DFT results

Crystal  Symmetry  System  lab value  Method  Average volume per atom [Å3/atom]
SiC  P-6m2  -  SiC (R3m): volume = 10.33 Å³/atom (diffraction)  GFN1-xTB (tight binding)  16.0
KLaTi2O6  Amm2  +1% uniaxial strain along [100]  -  DFT-PBEsol  11.8
SbTe3  R3m  at 8 GPa  -  PBE+D3  27.6
FeWSn2  P21  +1.6% biaxial strain in the (010) plane  -  PET-OMat-S (machine-learned potential)  18.5
Ru2NiAl  Fm-3m  at 4 GPa  -  SevenNet-l3i5 (machine-learned potential)  12.8
fluorite-type LuH2  Fm-3m  -  volume = 10.62 Å³/atom (diffraction)  DFT-PBE  10.5
SbSI  Pnma  +0.75% uniaxial strain along [001]  unstrained SbSI (Pnma): volume = 29.73 Å³/atom (diffraction)  PET-OMAD-S+D3(BJ) (machine-learned potential)  26.4
Sc2GaN3  P-3m1  -  -  DFT (LDA)  10.3
Na3Cu2  P4/mmm  at 2 GPa  -  DFT-PBEsol  20.2
TiSiC2  P3m1  -  -  DFT-r2SCAN  11.7
Ni6Al2BiSb  Pmm2  -  -  DFT-PBEsol  14.5
InAlO3  Pm-3m  at 2 GPa  -  SevenNet-0 (machine-learned potential)  10.1